Simulation summary

At the vdW-DF-cx level, HfZrTi2Fe4Ir4Ga4 [No. 121] shows a calculated bandgap of 0.0 eV.
At the TM level, the (110) surface of TaMo8 [I4/mmm] (13.3 Å film) shows a calculated bandgap of 0.0 eV.
At the hybrid DFT (HSE06) level, Zr2Ni2InSb [No. 122] shows a calculated bandgap of 0.6 eV.
At the DFT (PBEsol) level, Ti4SiN2 [No. 63] shows a calculated bandgap of 0.0 eV.
At the DFT (PBEsol) level, Y5Bi4S [No. 87] shows a calculated bandgap of 0.0 eV.
At the HSE12s level, the (010) Nb5Cr surface [No. 65] (d_slab = 6.7 Å) shows a calculated bandgap of 0.0 eV.
According to HISS, Mg2Hg2STe3 [No. 8] has a calculated bandgap of 0.5 eV.
According to hybrid DFT (HSE06), Mg2Au4AgAl [No. 166] has a calculated bandgap of 0.0 eV.
According to DFT (LDA), the (101) Rb2ZrCl4Br2 surface [No. 87] (d_slab = 17.9 Å) has a calculated bandgap of 3.1 eV. Measurements on bulk Rb2ZrCl4Br2 (alloy, Fm-3m) find an optical gap of 3.78 eV (optical band gap).
At the hybrid DFT (HSE06) level, the (110) Mn2ZnGa surface [No. 225] (d_slab = 6.2 Å) shows a calculated bandgap of 0.0 eV.
According to hybrid DFT (HSE06), the (110) surface of NiAu2Zn [P4mm] (6.0 Å film) has a calculated bandgap of 0.0 eV.
According to DFT (r2SCAN), the (001) surface of rock-salt AgCl [Fm-3m] (16.3 Å film) has a calculated bandgap of 1.5 eV. As measured, bulk AgCl (rock-salt, Fm-3m) has a band gap of 3.2 eV (300 K, indirect).
According to hybrid DFT (HSE06), Nb5Rh [P2/m] has a calculated bandgap of 0.0 eV.
At the r²SCAN+D4 level, the (10-10) HgBi2 surface [No. 164] (d_slab = 7.8 Å) shows a calculated bandgap of 0.0 eV.
At the DFT (PBEsol) level, the (100) RhCo2 surface [No. 129] (d_slab = 6.5 Å) shows a calculated bandgap of 0.0 eV.
According to WC, In3Al2P3As2 [Imm2] has a calculated bandgap of 0.8 eV.
According to HSE12s, the (11-20) surface of TiNb3C2P2 [P3m1] (8.1 Å film) has a calculated bandgap of 0.0 eV.
According to PBE0-1/3, Sr3GeO [Pnma] has a calculated bandgap of 1.8 eV.
At the hybrid DFT (HSE06) level, the (11-20) CaPtAl2 surface [No. 160] (d_slab = 6.5 Å) shows a calculated bandgap of 0.0 eV.
At the B1WC level, La2YScO6 [P-6m2] shows a calculated bandgap of 3.0 eV.
According to r²SCAN+rVV10+SOC, the (100) AuAg2In surface [No. 119] (d_slab = 6.3 Å) has a calculated bandgap of 0.0 eV.
At the hybrid DFT (HSE06) level, BiSbV2O8 [No. 30] shows a calculated bandgap of 3.3 eV.
At the r²SCAN+D4+SOC level, In3GaTe2Se2 [No. 6] shows a calculated bandgap of 0.6 eV.
According to DFT (r2SCAN), the (110) HfTiMoNi surface [No. 99] (d_slab = 9.0 Å) has a calculated bandgap of 0.0 eV.
At the hybrid DFT (HSE06) level, the (11-20) SrAg2Te2 surface [No. 164] (d_slab = 6.9 Å) shows a calculated bandgap of 2.0 eV.
According to optB88-vdW, an atomically thin sheet of TiSnPt2Se8 [No. 8] (layer count 3) has a calculated bandgap of 0.4 eV.
According to hybrid DFT (HSE06), the (001) ZrCoGe surface [No. 62] (d_slab = 14.3 Å) has a calculated bandgap of 0.0 eV.
According to hybrid DFT (HSE06), the (100) Ca3Ag2F8 surface [No. 10] (d_slab = 20.0 Å) (remark: doubtful: the cell may not be fully relaxed) has a calculated bandgap of 3.7 eV.
At the DFT (r2SCAN) level, CaAlAsO [No. 186] shows a calculated bandgap of 2.5 eV.
At the PBEsol+DMFT level, Cd3MnS2Se2 [No. 12] shows a calculated bandgap of 0.4 eV.
At the HSEsol level, the (100) V2O3 surface [No. 12] (d_slab = 5.0 Å) shows a calculated bandgap of 0.0 eV. Experiment gives bulk V2O3 (C2/c) a band gap of 0.6 eV (at an unstated temperature).
According to hybrid DFT (HSE06), the (010) HfNbNiSi2 surface [No. 12] (d_slab = 7.6 Å) has a calculated bandgap of 0.0 eV.